DFT results

Task: estimate the revTPSS result for Pt3Si in C2/m.
Answer: mean atomic volume 14.5 Å^3/atom

Task: estimate the r²SCAN+rVV10 result for Ca2Ni7P4 in Pmn21.
Answer: mean atomic volume 13.1 Å^3/atom
In the lab, Ca2Ni7P4 (Pmn21) shows a volume of 13.61 Å³/atom (diffraction).

Q: What does r2SCAN give for ordered Zr<sub>0.75</sub>Ti<sub>0.25</sub>O<sub>2</sub> in Fmm2, No. 42 (spin polarization neglected)?
A: The mean atomic volume is 11.1 Å^3/atom.

Task: estimate the r²SCAN+rVV10 result for Ca<sub>4</sub>N<sub>2</sub>S in I4<sub>1</sub>/amd, No. 141.
Answer: mean atomic volume 20.3 Å^3/atom

Task: estimate the r²SCAN+rVV10 result for ordered Mg<sub>0.5</sub>Zn<sub>0.5</sub>S in Pmn2<sub>1</sub>, No. 31.
Answer: mean atomic volume 20.9 Å^3/atom

Task: estimate the r2SCAN result for Fe7Pd6 in Pbam.
Answer: mean atomic volume 13.5 Å^3/atom

Q: What does r2SCAN give for AsN<sub>9</sub> in P2<sub>1</sub>/c, No. 14?
A: The mean atomic volume is 14.8 Å^3/atom.

Q: What does r2SCAN give for Sn<sub>3</sub>SiO<sub>5</sub> in Cc, No. 9?
A: The mean atomic volume is 16.4 Å^3/atom.